{"formula": "Hf₂CN₄", "sg": "P3̄m1", "case": "(112̄0) surface plane, 8.8 Å film", "xc": "PBEsol", "surface energy [J/m²]": 1.5}
{"formula": "La2Ir2Ga3", "sg": "C2/m", "xc": "optB88-vdW", "volume [Å³ per atom]": 21}
{"formula": "Sr₃In₂As₄", "sg": "C2/m", "xc": "OFR2", "calculated band gap [eV]": 0.3}
{"formula": "In₈Al₂As₈BiSb", "sg": "Pm", "xc": "PBEsol", "energy of mixing from In4AlAs4Sb and In4AlAs4Bi in the R3m structure [meV/atom]": 0.279}
{"formula": "Hg₃ZnSeTe₃", "sg": "Pmm2", "xc": "r2SCAN", "energy of formation [eV per atom]": -0.3}
{"formula": "VPd₃Cu₂", "case": "(101) film, about 13 Å thick ({301} on the underlying tetragonal axes)", "xc": "HSE06", "work function [eV]": 4.4}
{"formula": "InBiS", "case": "Te dopant on a S site in a sheet, 1 in 12", "xc": "PBEsol", "substitution energy [eV]": 0.5}
{"formula": "Y₃Sc₃IrTe₂", "sg": "P31m", "case": "neutral N interstitial, 27-atom cell, from the pure elements", "xc": "HSE06", "remark": "doubtful: it includes the strain energy of another functional's geometry", "defect formation energy [eV]": -2.7}
{"formula": "InCrO₃", "sg": "Pnma", "xc": "HISS", "remark": "not the ground state", "largest spin moment on one atom [μB]": 2.613, "experiment": "ordered moment 2.5 μB (for Cr, at 1.5 K, by neutron diffraction, on a polycrystal)"}
{"formula": "Nb3V5", "sg": "Cmmm", "case": "(010) surface, 11.1 Å film", "xc": "HSE06", "remark": "doubtful: it includes the strain energy of another functional's geometry", "surface energy [J/m²]": 2.6}
{"formula": "U3O8", "sg": "P-31m", "xc": "PBEsol", "volume [Å³ per atom]": 13, "experiment": "volume 15.12 Å³/atom (diffraction)"}
{"formula": "β-Li₃TaO₄", "xc": "PBEsol", "energy of formation [eV per atom]": -2.6}
{"formula": "BaPdZn₂", "sg": "Cmcm", "case": "(001) surface plane, 3.8 Å film", "xc": "r2SCAN", "mean distance to the nearest neighbour [Å]": 2.694, "distance between the film's outermost nuclei [Å]": 2.603, "shortest distance between two atoms [Å]": 2.546}
{"formula": "InGaB₂P₄", "sg": "Amm2", "case": "Hf dopant on an In site, 1 in 4", "xc": "PET-MAD-S 1.6 (machine-learned potential)", "substitution energy [eV]": -0.4}
{"formula": "Cd₃HgSeTe₃", "sg": "Cm", "case": "(010) surface plane, 6.8 Å film", "xc": "HSE06", "calculated smallest direct gap [eV]": 1.944}
{"formula": "YIrGe", "sg": "Pnma", "xc": "OFR2", "density of states within about 0.4 eV of the Fermi level [states/eV per atom]": 0.409}
{"formula": "InGaZnO₄", "sg": "R3m", "case": "Tl dopant on a Zn site, 1 in 4", "xc": "r2SCAN", "lattice constant a [Å]": 3.335, "lattice constant c [Å]": 26.39, "mean distance from the doped site to its 4 nearest neighbours [Å]": 2.219, "change in volume per atom [%]": 3.949}
{"formula": "Ba₂TaN₃", "sg": "C2/c", "case": "(001) surface plane, 6.6 Å film", "xc": "rev-vdW-DF2", "ionization potential [eV]": 3.5}
{"formula": "La₂NiCuGe₂", "sg": "P6̄m2", "case": "(112̄0) surface plane, 8.3 Å film", "xc": "HSE06", "remark": "doubtful: it includes the strain energy of another functional's geometry", "surface energy [J/m²]": 1.3}
{"formula": "Y₂C₃N₆", "sg": "C2/m", "case": "Ge dopant on a C site (site 1 of 2), 1 in 9", "xc": "r2SCAN", "substitution energy [eV]": 3.1}
{"formula": "V7Rh", "sg": "Im-3m", "case": "Pt substituting for Rh, 1 in 4", "xc": "PBEsol", "density of states within about 0.4 eV of the Fermi level [states/eV per atom]": 1.192}
{"formula": "V2SnO6", "sg": "P-31m", "case": "neutral Li interstitial, 27-atom cell", "xc": "r2SCAN", "largest shift of a host atom [Å]": 0.135}
{"formula": "Ti₃Mo₂Pt", "sg": "P4/mmm", "case": "(110) surface plane, 8.9 Å film", "xc": "HISS", "calculated band gap [eV]": 0.0}
{"formula": "TaMn", "sg": "Pm-3m", "case": "(110) surface, 12.8 Å film", "xc": "HSE06", "remark": "doubtful", "work function [eV]": 4.8}
{"formula": "Y₆GeP₂Se₃", "sg": "P1̄", "case": "neutral missing Se atom (site 1 of 2), 36-atom cell", "xc": "HSE12", "density of states within about 0.4 eV of the Fermi level [states/eV per atom]": 0.250}
{"formula": "IrCu₃", "sg": "P4/nmm", "xc": "PBEsol", "elastic constant C33 [GPa]": 211.8, "elastic constant C44 [GPa]": 125.0, "Poisson's ratio (Hill average)": 0.306, "longitudinal speed of sound in a polycrystal [km/s]": 4.947, "transverse speed of sound in a polycrystal [km/s]": 2.614, "elastic Debye temperature [K]": 378.2}
{"formula": "YZrBi", "sg": "P4/nmm", "xc": "N12", "density of states within about 0.2 eV of the Fermi level [states/eV per atom]": 0.910}
{"formula": "NaLiBe₂As₂", "sg": "P3̄m1", "case": "(112̄0) surface plane, 9.5 Å film", "xc": "TPSS", "calculated band gap [eV]": 1.3}
{"formula": "Pt8PdAl2", "sg": "C2/m", "xc": "optB88-vdW", "density of states within about 0.4 eV of the Fermi level [states/eV per atom]": 0.704}
{"formula": "SrAuAg", "sg": "P-6m2", "case": "(11-20) surface, 4.7 Å film", "xc": "rMS-RPBEl", "density of states within about 0.2 eV of the Fermi level [states/eV per atom]": 0.467}
{"formula": "La₃RhAg₂In₃", "sg": "P6̄2m", "case": "(101̄0) surface plane, 6.5 Å film", "xc": "r²SCAN+SOC", "remark": "doubtful", "density of states within about 0.2 eV of the Fermi level [states/eV per atom]": 0.826}
{"formula": "BaRuPtO₆", "sg": "P312", "case": "(112̄0) surface plane, 7.9 Å film", "xc": "PBEsol", "surface energy [J/m²]": 0.9}